First-principles data

| Formula | Space group | Case | Method | Remark | Computed band gap Eg [eV] | experimental value |
|---|---|---|---|---|---|---|
| BaBiCuSe3 | Cmcm | on the lattice of BaBiCuTe3 | HSE06 | - | 1.4 | - |
| MoO18Sr6W3 | No. 146 | - | PBEsol | - | 3.1 | - |
| SiC | P3m1 | +1% biaxial strain in the (11-20) plane | HSE06 | - | 2.5 | unstrained SiC (4H, P63mc): band gap 3.23 eV (approximate) |
| SnGeSeTe | R3m | +2% biaxial strain in the (10-10) plane, other dimensions held | r²SCAN | - | 0.5 | - |
| C6H4S4 | No. 2 | pressure: 4.5 GPa | SCAN | - | 1.6 | - |
| B1 indium phosphide | - | +2.4% strain along [110], no Poisson relaxation | PBEsol+SOC | - | 0.0 | unstrained InP (phase not stated): band gap 1.34 eV (ion-implanted) |
| SrCaSn2O6 | P4/mmm | - | r²SCAN+SOC | - | 2.4 | - |
| C6H23N3NiO7S | P-1 | - | rVV10+U | - | 3.6 | - |
| NaS | Cmce | +2.25% shear strain between [100] and [010] | r²SCAN | doubtful: it relaxed to a cell whose proportions differ from the given one's by over 8% | 2.2 | - |
| C8H8O2Te2 | No. 2 | +1% (001) biaxial strain | rMGGAC | - | 0.9 | - |
| CaPdSn2 | No. 63 | pressure: 6 GPa | r²SCAN | - | 0.0 | - |
| MgIn2S4 | P63mc | +1% uniaxial strain along [1-100] | HSE06@PBE | - | 1.5 | - |
| nickel germanate | No. 227 | -1.5% [110] uniaxial strain | r²SCAN | - | 2.1 | - |
| AlGaB4 | Immm | - | HSE06 | - | 0.0 | - |
| C10H10Fe | No. 14 | - | GW (G0W0 from HSE06) | - | 5.5 | - |
| scandium(III) sulfide | No. 70 | -1.2% (001) biaxial strain | HSE06 | - | 1.9 | unstrained Sc2S3 (Fddd): band gap 2.8 eV |
| Al2N5Sc2Y | No. 160 | - | HSEsol | - | 1.3 | - |
| CaO4V2 | No. 227 | - | MN15 | doubtful: the k-mesh, or the interpolation on it, may be too coarse | 1.0 | CaO4V2 (calcium ferrite type, Pnma): optical gap 0.07 eV (polycrystal, optical conductivity) |
| Ag4BiPb | No. 216 | - | PBEsol | - | 0.0 | - |
| CoIrLaO6 | No. 149 | pressure: 8 GPa | r²SCAN | - | 0.0 | - |
| silicon tetrachloride | No. 217 | - | HSE06+D3 | - | 7.2 | - |
| MoNb2Ta8W | No. 139 | - | SG4 | - | 0.0 | - |
| Ni2CuSn | Fm-3m | -2% biaxial strain in the (111) plane | r²SCAN+SOC | - | 0.0 | - |
| Ag6AlZr | No. 123 | - | MGGAC | - | 0.0 | - |
| GaInPSb | No. 17 | +1% (001) biaxial strain | HSE06 | - | 0.4 | - |
| RbLiIrCl6 | P312 | - | MVS | - | 0.0 | - |
| Au6InAl | P4/mmm | - | PBEsol | - | 0.0 | - |
| Hg3Se5TeZn3 | No. 156 | - | LDA | - | 0.0 | - |
| Co3Si | No. 194 | +3% strain along [0001], no Poisson relaxation | HSE06 | - | 0.0 | unstrained Co3Si (phase not stated): band gap 0 eV (metallic, no gap) |
| Cd3MgS3Te | No. 156 | pressure: 4 GPa | TPSSh | - | 1.0 | - |
| As2O6Ra | No. 162 | +1.6% [1-100] uniaxial strain | HSE06 | - | 5.1 | - |
| C40 TiSi2 | P6222 | +0.5% uniaxial strain along [1-100] | HSE06 | - | 0.0 | unstrained TiSi2 (Fddd): band gap 0 eV (a metal, no gap) |